1. Au2CuSn3 (space group R-3c, rhombohedral), 4.5 GPa: r²SCAN theoretical band gap 0.00 eV
2. InSc5GaN7 (space group Cm, monoclinic): PET-OMat-S+D3(BJ) (machine-learned potential) volume 11.2 Å³ per atom
3. PtAg3 (space group Pm-3m, cubic): GGA-PBEsol lattice constant a 4.009 Å, density 13.37 g/cm³, mean distance to the nearest neighbour 2.834 Å
4. Ta2VAl9 (space group Fmmm, orthorhombic): GGA-PBE formation energy -0.30 eV per atom
5. δ-hafnium mononitride: vdW-DF-cx elastic constant C44 117.5 GPa, Poisson's ratio (Hill average) 0.263, longitudinal speed of sound in a polycrystal 5.964 km/s, transverse speed of sound in a polycrystal 3.383 km/s, elastic Debye temperature 495.6 K [experiment: C44 150 GPa (rock salt), Poisson's ratio 0.28 (sound velocity), Debye temperature 421 K (B1, calorimetric, computed per mole of metal atoms, not per mole of all atoms, low-temperature specific heat)]
6. rutile (titania), ε_biax = +1.5% in the (001) plane, all other strains zero: GFN1-xTB (tight binding) lowest optical phonon at the zone centre (negative if imaginary) -186.7 cm⁻¹
7. Mg2Zn2SSe3 (space group P3m1, trigonal), -0.5% biaxial strain parallel to (0001): GGA-PBEsol lattice constant a 4.018 Å, lattice constant c 13.28 Å, density 4.009 g/cm³, mean distance to the nearest neighbour 2.434 Å, shortest distance from Zn to its first shell of neighbours 2.322 Å, longest distance from Zn to its first shell of neighbours 2.458 Å
8. h-boron nitride (space group P63/mmc, hexagonal), +1.2% biaxial strain parallel to (0001): LDA (VWN) (remark: doubtful) hole mass (harmonic mean over directions) 0.916 m_e
9. CdZnSn2O6 (space group R3, rhombohedral), -1.6% biaxial strain parallel to (0001): DFT-LDA mean electron effective mass 0.16 electron masses
10. Ag2Pb (space group Fm-3m, cubic): r²SCAN (remark: without LO-TO splitting) highest zone-center phonon frequency 119 cm⁻¹
11. AuAg3In4 (space group P3m1): DFT-LDA (remark: doubtful: it includes the strain energy of another functional's geometry) formation energy 0.01 eV per atom
12. Fe2Au3Ni3 (space group P-4m2, tetragonal): vdW-DF-cx formation energy 0.11 eV per atom
13. glaserite-type K3NaCr2O8, +3% strain applied along the [0001] axis: GGA-PBEsol lattice constant a 5.791 Å, lattice constant c 7.709 Å, density 2.761 g/cm³, mean distance to the nearest neighbour 1.930 Å, shortest distance from K to its first shell of neighbours 2.638 Å, longest distance from K to its first shell of neighbours 2.931 Å [experiment: unstrained K3NaCr2O8 (P-3m1): a = 5.858, c = 7.523 Å; unstrained K3NaCr2O8 (hexagonal, P-3m1): density 2.767 g/cm³]
14. L12 PtFe3: GGA-PBE volume 13.1 Å³ per atom [experiment: volume 14.49 Å³/atom (diffraction)]
15. CuSe2NbO7 (space group Cmcm, orthorhombic): r²SCAN+D3(BJ) volume 13.1 Å³ per atom
16. Cu4MgSn (space group P-6m2), at 10 GPa: GGA-PBE theoretical band gap 0.00 eV
17. Sn2GeC (space group P-4m2, tetragonal), -2% biaxial strain parallel to (001): rSCAN density of states within about 0.2 eV of the Fermi level 0.128 states/eV per atom
18. Ba2TiVO6 (space group P4/mmm, tetragonal), [001] axis strained by +3%, remaining dimensions unchanged: GGA-PBEsol net magnetic moment 0.08 μB per atom
19. CsCl-type RuSi (space group Pm-3m): PW91 volume 12.8 Å³ per atom
20. CoNi4Cu5 (space group P-6m2, hexagonal), ε_biax = -2.25% in the (0001) plane, all other strains zero: GGA-PBEsol (remark: doubtful) mean distance to the nearest neighbour 2.403 Å, shortest distance from Co to its first shell of neighbours 2.403 Å, longest distance from Co to its first shell of neighbours 2.477 Å
21. WMo3 (space group Pmma, orthorhombic), +2.4% strain applied along the [001] axis: PET-MAD-S 1.6 (machine-learned potential) energy relative to the unstrained cell 7.660 meV/atom, uniaxial stress, positive in tension 6.428 GPa
22. barium zinc fluoride (space group R-3m, rhombohedral): GLLB-SC theoretical smallest direct gap 7.959 eV
23. MnZrO3 (space group R3c, rhombohedral): rigid-ion Morse (force field) shear modulus (Hill average) 93.07 GPa, Young's modulus (Hill average) 237.5 GPa, Poisson's ratio (Hill average) 0.276, longitudinal speed of sound in a polycrystal 7.591 km/s, transverse speed of sound in a polycrystal 4.223 km/s, elastic Debye temperature 605.6 K
24. Al2Ge4O11 (space group P-1, triclinic): MACE-MPA-0+D3(BJ) (machine-learned potential) volume 14.0 Å³ per atom
25. Ca2TiNbO6 (space group P4/mmm, tetragonal), lattice parameters set to Pb2TiNbO6 values: revTPSS density of states within about 0.2 eV of the Fermi level 0.208 states/eV per atom
26. CoZrH3 (space group Cmcm, orthorhombic), ferromagnetically ordered: MS2 density of states within about 0.2 eV of the Fermi level 0.334 states/eV per atom, spin polarisation near the Fermi level -59.12 %
27. chalcopyrite silver aluminum diselenide (space group I-42d, tetragonal): r²SCAN (remark: without LO-TO splitting) highest zone-center phonon frequency 360 cm⁻¹
28. GaAlSb2 (space group Cm): GGA-PBEsol theoretical smallest direct gap 0.403 eV
29. trigonal indium sulphide (space group P-3m1, trigonal), -2% biaxial strain parallel to (0001): PBE+D3(BJ) (remark: without LO-TO splitting) highest zone-center phonon frequency 304 cm⁻¹ [experiment: unstrained In2S3 (tetragonal defect spinel, I41/amd): highest zone-centre phonon 367 cm⁻¹ (Raman scattering)]
30. Y2InN3 (space group P-3m1, trigonal), 5 GPa: r²SCAN (remark: without LO-TO splitting) highest zone-center phonon frequency 595 cm⁻¹
31. Mg2CdZn3O6 (space group Cm, monoclinic), -1.5% strain applied along the [001] axis: r²SCAN lattice constant a 12.07 Å, lattice constant b 3.320 Å, lattice constant c 7.672 Å, density 5.047 g/cm³, mean distance to the nearest neighbour 1.981 Å, shortest distance from Cd to its first shell of neighbours 2.154 Å
32. vacancy-ordered double perovskite cesium hexachlorostannate(IV) (space group Fm-3m, cubic), -3% biaxial strain parallel to (110): PET-OMAD-S (machine-learned potential) lowest optical phonon at the zone centre (negative if imaginary) 35.17 cm⁻¹